Simulation summary

According to DFT-PBEsol, 2H-AgGaO₂ (P6₃/mmc) has a static dielectric constant κ of 11.3.
Experimentally, unstrained PbO (P4/nmm) has a smallest direct gap of 2.84 eV (300 K, optical absorption). According to r2SCAN0, PbO (Pmn2₁) (constrained to the SnO lattice) has a theoretical minimum direct band gap of 3.406 eV.